{"compound": "Al4Co3", "space_group": "C2/m, no. 12", "system": "(001) slab, 9.0-Å-thick slab", "method": "DFT (PBEsol)", "work function [eV]": 4.30}
{"compound": "diamond-cubic Ge", "method": "PET-OMat-S (machine-learned potential)", "volume [Å³/atom]": 24.0, "experiment": "volume = 22.63 Å³/atom (diffraction)"}
{"compound": "AlCSiTa", "space_group": "R3m, no. 160", "system": "(11-20) slab, 4.6-Å-thick slab", "method": "revPBE", "density of states within about 0.2 eV of the Fermi level [states/eV per atom]": 0.356}
{"compound": "C2TaZr", "space_group": "P4/mmm, no. 123", "system": "neutral antisite Zr on the Ta sublattice, 32-atom cell, μi = μi(pure element)", "method": "PET-MAD-S 1.6 (machine-learned potential)", "formation energy [eV]": -0.91}
{"compound": "AlB2-type B2Zr", "system": "substitutional C impurity at the B site, 1 out of 16", "method": "SevenNet-0 (machine-learned potential)", "substitution energy [eV]": 1.63}
{"compound": "α-quartz O2Si", "space_group": "P3121, no. 152", "system": "(10-10) slab, 5.7-Å-thick slab", "method": "PW91", "ionization energy [eV]": 8.68, "experiment": "O2Si (amorphous): ionisation energy = 9.4 eV"}
{"compound": "Ba2N", "space_group": "R-3m", "system": "(11-20) surface, 9.9 Å film", "method": "DFT-LDA", "surface energy [J/m2]": 0.65}
{"compound": "CdLi2O4Si", "space_group": "Pmn21, no. 31", "method": "DFT (PBEsol)", "computed band gap [eV]": 2.90}
{"compound": "In3GaSb3P", "space_group": "Pm", "method": "DFT (PBEsol)", "formation energy [eV/atom]": -0.07}
{"compound": "Hg2SeTe2Zn", "space_group": "Imm2, no. 44", "method": "DFT (PBEsol)", "volume [Å³/atom]": 30.2}
{"compound": "CdCl2-type Cl2Ni", "space_group": "R-3m, no. 166", "system": "substitutional Se impurity at the Cl site, 4.17% Se-doped, under -2% (0001) epitaxial strain", "method": "rev-vdW-DF2", "net spin moment of the cell [μB]": 23, "largest spin moment on one atom [μB]": 1.411}
{"compound": "NZr", "space_group": "P63/mmc, no. 194", "system": "neutral B interstitial, 36-atom cell, Zr-rich growth conditions", "method": "PET-OMAD-S (machine-learned potential)", "formation energy [eV]": 4.44}